Calculated properties

FeB in Cmcm / DFT (r2SCAN) / formation enthalpy -0.27 eV/atom [expt.: FeB (orthorhombic, Pnma): formation enthalpy = -71.2 kJ/mol]
hexagonal Sc3In in P6_3/mmc / DFT (r2SCAN) / volume per atom 23.2 Å³ per atom [expt.: volume = 23.13 Å³/atom (diffraction)]
α-quartz germanium oxide, shear strain of +4.5% between the [1-100] and [11-20] directions / rigid-ion Morse (force field) / energy relative to the unstrained structure 3.184 meV/atom / shear stress component 1.373 GPa
RbBrF2 in P63/mmc / DFT (LDA) / theoretical min. direct gap 2.690 eV